DFT results

formula; space group; system; functional; atomic volume [Å³ per atom]; experiment
intermetallic AlScPt2Ga2; P-3m1; -; r2SCAN; 16.1; -
tellurite (tellurium(IV) oxide); -; under biaxial strain of -4.5% in the (001) plane; HSE06+D3; 14.9; unstrained TeO2 (Pbca): volume = 15.36 Å³/atom (diffraction)
thallium gallium carbide Tl3Ga5C6; Pm; -; PET-MAD-S 1.6 (machine-learned potential); 15.5; -
SiGeO4; P21/c; -; MACE-MPA-0 (machine-learned potential); 8.9; -
Y4CdAuZn2; Pmm2; +2.25% biaxial strain in the (100) plane; PBEsol; 23.1; -
yttrium lutetium scandium sulfide Y2LuScS6; C2/m; -; PBEsol; 20.7; -
Ni3P; I-4; +2.4% uniaxial strain along [001]; PBEsol; 10.6; unstrained Ni3P (I-4): volume = 10.98 Å³/atom (diffraction)
TaRu; P4/mmm; -; MS-B86bl; 15.6; volume = 15.79 Å³/atom (diffraction)
copper gallium aluminum telluride CuGa4AlTe8; P-42m; -1.5% axial strain in the [001] direction; PET-OMat-S (machine-learned potential); 31.1; -
CuAg3Hg2Si2S8; P1; at 1.5 GPa; PBEsol; 20.5; -
aluminium; P6/mmm; -; r2SCAN; 18.3; Al (Fm-3m): volume = 16.41 Å³/atom (diffraction)
In2PAs; Pm; under biaxial strain of +1.6% in the (001) plane; r2SCAN; 27.7; -
ScSb3Se6; R-3m; -; rev-vdW-DF2; 26.5; -
Ba5SrTi4O14; Amm2; at 4.5 GPa; r2SCAN; 13.6; -
FePtO4; Imm2; -; PBEsol; 9.7; -
dichromium carbide; Pnnm; -; PBEsol; 9.5; -
Ba2OHI; P-1; P-1 order with 43% unlike pairs; MACE-MPA-0 (machine-learned potential); 30.9; -
intermetallic Ta3Fe; Pm-3n; -; AM05; 15.8; -
intermetallic TiAl2; I41/amd; under biaxial strain of -1.5% in the (001) plane; PET-OMAD-S (machine-learned potential); 15.2; unstrained TiAl2 (Cmmm): volume = 16.09 Å³/atom (diffraction)
Ru3Mo2C2N3; R3m; under an applied pressure of 16 GPa; r2SCAN; 9.7; -
Ti2CrCN2; Fmm2; under an applied pressure of 4 GPa; HSE06; 9.2; -
intermetallic Mg3WCu12; P4/mmm; -; SevenNet-l3i5 (machine-learned potential); 13.3; -
intermetallic Au8Zn2In; C2/m; -; r2SCAN; 17.3; -
C2H4O2SSe; Pc; -3% axial strain in the [010] direction; SevenNet-0+D3(BJ) (machine-learned potential); 11.8; unstrained C2H4O2SSe (Pc): volume = 11.87 Å³/atom (173 K, diffraction)